{"compound": "Al1 Ba1 Mg11", "space_group": "No. 12", "method": "r2SCAN", "B0 [GPa]": 37}
{"compound": "LaAl2Ge2", "space_group": "P-3m1", "method": "r2SCAN", "B0 [GPa]": 73}
{"compound": "Bi3 Nd10 Te3", "space_group": "No. 189", "method": "r2SCAN+rVV10", "B0 [GPa]": 63}
{"compound": "Ta2AlC MAX phase", "space_group": "P63/mmc", "method": "PBEsol", "B0 [GPa]": 205, "expt.": "bulk modulus 251 GPa (MAX phase)"}
{"compound": "Gd3 O3 Sb1", "space_group": "No. 12", "method": "r2SCAN", "B0 [GPa]": 101}
{"compound": "Pt3 S8 Ta2", "space_group": "No. 55", "method": "r2SCAN+rVV10", "B0 [GPa]": 42}
{"compound": "Cu3 La1 Ni2", "space_group": "No. 191", "method": "r2SCAN", "B0 [GPa]": 126}
{"compound": "GeSi7O16", "space_group": "P3121", "method": "r2SCAN", "B0 [GPa]": 40}
{"compound": "inverse spinel diiron nickel tetraoxide", "space_group": "No. 74", "method": "r2SCAN+U", "B0 [GPa]": 198, "expt.": "NiFe2O4 (spinel, Fd-3m): bulk modulus 182.3 GPa"}
{"compound": "α-magnesium pyrovanadate", "method": "r2SCAN", "B0 [GPa]": 102}
{"compound": "Ca5Sn2As6", "space_group": "Pbam", "method": "r2SCAN+rVV10", "B0 [GPa]": 50}
{"compound": "SrGa2Se4 (strontium selenogallate)", "space_group": "No. 66", "method": "r2SCAN", "B0 [GPa]": 33}
{"compound": "Al3 Ti4", "space_group": "No. 191", "method": "r2SCAN", "B0 [GPa]": 124}
{"compound": "CoAs (cobalt monoarsenide)", "space_group": "No. 194", "method": "r2SCAN+rVV10", "B0 [GPa]": 155, "expt.": "CoAs (MnP-type orthorhombic, Pnma): bulk modulus 123 GPa (high-pressure diffraction)"}
{"compound": "F3 Li4", "space_group": "No. 166", "method": "r2SCAN+D4", "B0 [GPa]": 52}
{"compound": "Pd2 Zr1", "space_group": "No. 139", "method": "r2SCAN", "B0 [GPa]": 161}
{"compound": "Cu16 Mg1 O24 Sr7", "space_group": "No. 5", "method": "r2SCAN+U", "B0 [GPa]": 105}
{"compound": "Fe3 Mn1 Ta2", "space_group": "No. 194", "method": "r2SCAN", "B0 [GPa]": 182}
{"compound": "B15 Ga1 Se16", "space_group": "No. 8", "method": "r2SCAN+D4", "B0 [GPa]": 47}
{"compound": "Hf3 Se2", "space_group": "No. 139", "method": "r2SCAN+rVV10", "B0 [GPa]": 69}
{"compound": "Ir2ZnSi", "space_group": "P4/mmm", "method": "r2SCAN", "B0 [GPa]": 238}
{"compound": "Ca2Pd2In", "space_group": "C2/c", "method": "r2SCAN+rVV10", "B0 [GPa]": 66}
{"compound": "CoSbS", "space_group": "P213", "method": "r2SCAN+rVV10", "B0 [GPa]": 125}
{"compound": "antifluorite dipotassium monoxide", "method": "r2SCAN", "B0 [GPa]": 33}